Simulation summary

With HSE06, we obtain for Ti2Pd3 [Cmcm, orthorhombic] a formation energy per atom of -0.7 eV atom⁻¹. With PBEsol, we obtain for ordered Cs2CaCl2I0.5Br1.5 [Amm2, orthorhombic] a volume of 37 A^3/atom. Calculations on AgAlOSe [P4/nmm, tetragonal] with r2SCAN+rVV10 yield a volume of 15 A^3/atom. With PBEsol, we obtain for LaZrSbO6 [P312, trigonal] a theoretical E_gap of 3.2 eV. With PBEsol, we obtain for layered LiCrO2 [R-3m] (+1.6% uniaxial strain along [0001], other dimensions held) (remark: not the ground state) a highest spin moment of any atom of 2.808 Bohr magnetons, a strain energy per atom of 1.160 meV per atom and a uniaxial normal stress (compression negative) of 3.235 GPa. Measurements on unstrained LiCrO2 (R-3m) find an ordered moment of 2.68 μB (for Cr, give or take 0.13). With PBEsol, we obtain for V2Al [I4/mcm, tetragonal] a DOS within ~0.2 eV of E_F of 0.932 states/eV per atom, a spin polarisation of the electronic states near the Fermi level of -1.86 %, a G_VRH of 52.30 GPa, a Young's modulus E in the Hill approximation of 140.9 GPa, a highest spin moment of any atom of 0.237 Bohr magnetons and an energy difference ΔE with respect to the I4/mmm phase of 270.8 meV per atom. Calculations on C6H6S6 [P2_1/c, monoclinic] (P = 3 GPa) with MACE-MPA-0+D3(BJ) (machine-learned potential) yield a volume of 12 A^3/atom. Experiment gives C6H6S6 (P21/c) at ambient pressure a volume of 14.51 Å³/atom (293 K, diffraction). With BEEF-vdW, we obtain for ZrTa2Fe3 [P4/mmm] (no spin) a DOS within ~0.4 eV of E_F of 1.150 states/eV per atom and an energy relative to the ferromagnetically initialized state of 90.52 meV per Fe atom.